We ran PBE+D3(BJ) on HgCdBr₂I₂ (P4̄m2, tetragonal) (+3% biaxial (001) strain at constant perpendicular cell length) (remark: without LO-TO splitting) and found that its highest Γ-point phonon frequency is 158 cm^-1. We ran DFT-PBEsol on ZnCu₂O₄ (I4₁/amd, tetragonal) (-0.5% (100) biaxial strain) and found that its volume per atom is 10.8 A^3/atom. When Ge₂SiC (Pmm2, orthorhombic) (uniaxial strain ε = -1% along [010]) is calculated with PET-MAD-S 1.6 (machine-learned potential) (remark: doubtful: it relaxed to a cell whose proportions differ from the given one's by over 8%), the E(ε) − E(0) is 0.643 meV atom⁻¹ and the axial stress under uniaxial loading (tensile positive) is -1.399 GPa. We ran PET-OMat-S (machine-learned potential) on MoWReO₉ (P2/m, monoclinic) and found that its lowest zone-center optical phonon frequency (negative if imaginary) is -117.8 cm^-1. We ran DFT-PBE on Fe3CoPt4 (C2/m) (-0.5% uniaxial strain along [001]) and found that its net magnetic moment μ is 1.55 μB per atom. We ran PET-OMAD-S (machine-learned potential) on rock-salt ScS (Fm-3m) (remark: without LO-TO splitting) and found that its highest Γ-point phonon frequency is 332 cm^-1. When ordered AlSe₀.₅S₀.₅ (Pmn2₁, orthorhombic) is calculated with DFT-PBE, the calculated density is 2.698 g/cc, the mean nearest-neighbour (NN) spacing is 2.384 angstrom, the a-axis length is 3.746 angstrom, the lattice parameter b is 9.346 angstrom, the cell length c is 5.802 angstrom and the ⟨d_NN⟩ (Al site, 4-fold coordination) is 2.441 angstrom. When monoclinic BiSrO₃ (+4.5% (001) biaxial strain) is calculated with DFT (r2SCAN) (remark: doubtful), the hole effective mass (harmonic mean over directions) is 0.952 m_e. We ran DFT-PBE on alpha-gallium phosphate (P3₁21, trigonal) (sheared by +1.5% between the [11̄00] and [0001] axes) and found that its E(ε) − E(0) is 0.355 meV atom⁻¹ and its shear component of the stress tensor is 0.555 GPa. We ran SCAN on NiTiSi₄ (P2/c, monoclinic) (under 10 GPa pressure) and found that its volume per atom is 12.2 A^3/atom. We ran rev-vdW-DF2 on GeSb₂S₄ (R3m, rhombohedral) (uniaxial strain ε = +4.5% along [112̄0]) and found that its E(ε) − E(0) is 9.026 meV atom⁻¹ and its axial stress under uniaxial loading (tensile positive) is 2.805 GPa. When fluorite-type magnesium fluoride (uniaxial strain ε = -3% along [110]) is calculated with rSCAN (remark: without LO-TO splitting), the highest Γ-point phonon frequency is 420 cm^-1. In experiments on unstrained MgF2 (P42/mnm), the highest zone-centre phonon is 515 cm⁻¹ (polarized Raman scattering at room temperature). We ran DFT (r2SCAN) on BaYCu2O5 (P4/mmm) (-2.25% biaxial strain in the (001) plane) and found that its a-axis length is 3.775 angstrom, its cell length c is 7.619 angstrom, its calculated density is 6.627 g/cc, its mean nearest-neighbour (NN) spacing is 2.065 angstrom, its minimum first-shell distance around Cu is 1.920 angstrom and its first-shell Cu bond distance (max.) is 2.034 angstrom. We ran LAK on Zn₂CdMg₃O₆ (Cm, monoclinic) (remark: doubtful: it includes the strain energy of another functional's geometry) and found that its ΔH_f is -2.28 eV/atom. When ruthenium arsenide (P6₃/mmc, hexagonal) is calculated with DFT (r2SCAN), the volume per atom is 15.9 A^3/atom. We ran DFT (LDA) on TaTiO₄ (P4̄m2, tetragonal) (lattice parameters set to ScTaO₄ values) and found that its mean nearest-neighbour (NN) spacing is 1.973 angstrom and its ⟨d_NN⟩ (Ti site, 4-fold coordination) is 1.983 angstrom. When TaRuBa₂O₆ (P4/mmm, tetragonal) is calculated with DFT-PBEsol, the mean density of states in a window of roughly ±0.2 eV centred on E_F is 0.306 states/eV per atom, the spin polarization near E_F is -29.76 % and the largest single-site spin moment (m_max) is 0.772 μB. When Y2Al3BN6 (Cm) (at 6 GPa) is calculated with PET-OMat-S+D3(BJ) (machine-learned potential), the volume per atom is 11.5 A^3/atom. We ran DFT-PBEsol on a sheet of ordered MoS₀.₅Se₁.₅ (+3% uniaxial strain along the shortest lattice vector) and found that its E(ε) − E(0) is 8.781 meV atom⁻¹ and its uniaxial stress as force per unit width (positive for tension) is 3.102 N/m. When Al₂Co₄NbTi (P4/mmm, tetragonal) is calculated with DFT-PBE, the volume per atom is 12.9 A^3/atom. We ran DFT-PBE on R-niobium pentoxide (C2/m, monoclinic) (+1% (001) biaxial strain) (remark: doubtful: the pseudopotential, basis or grid may have caused an error) and found that its calculated electronic band gap is 2.36 eV. In experiments on unstrained Nb2O5 (amorphous), the band gap is 3.4 eV. When NiFeO₂ (P3m1, trigonal) (-1.2% (0001) biaxial strain) is calculated with DFT-PBE (remark: doubtful), the net magnetic moment μ is 1.33 μB per atom. When Mo₂Ti₂ZrHfN₆ (Pm, monoclinic) (+2% (001) biaxial strain) is calculated with DFT-PBE, the volume per atom is 10.9 A^3/atom. We ran HSE06@PBE on ordered Sn₀.₂₅Si₀.₇₅O₂ (Cmmm, orthorhombic) (uniaxial strain ε = +1.2% along [100]) and found that its calculated electronic band gap is 5.32 eV. We ran DFT (r2SCAN) on θ-tantalum nitride (P6̄m2, hexagonal) and found that its volume per atom is 10.8 A^3/atom. Experimentally, TaN (P-6m2) has a volume of 10.78 Å³/atom (diffraction). We ran DFT (LDA) on NbCrS₄ (Cmmm, orthorhombic) and found that its net magnetic moment μ is 0.38 μB per atom. When aluminum tantalate (Cmc2₁, orthorhombic) (uniaxial strain ε = +3% along [001]) is calculated with DFT-PBE, the E(ε) − E(0) is 3.261 meV atom⁻¹ and the axial stress under uniaxial loading (tensile positive) is 2.772 GPa. We ran hybrid DFT (HSE06) on silica (P6₂22, hexagonal) and found that its calculated electronic band gap is 7.50 eV. In experiments on SiO2 (amorphous, fused silica), the band gap is 9.0 eV (298 K). We ran BLYP on Nb4Ni3P8 (P-4m2) and found that its mean density of states in a window of roughly ±0.4 eV centred on E_F is 0.422 states/eV per atom. We ran PET-MAD-S 1.6 (machine-learned potential) on ordered MgS₀.₆Se₀.₄ (R3m, rhombohedral) and found that its lowest zone-center optical phonon frequency (negative if imaginary) is 40.64 cm^-1. We ran DFT-PBEsol on SnHfSi₂O₈ (I4̄m2, tetragonal) (remark: without LO-TO splitting) and found that its highest Γ-point phonon frequency is 999 cm^-1. When K4Pd3CoF12 (P-1) is calculated with PBE+U, the ΔH_f is -2.25 eV/atom.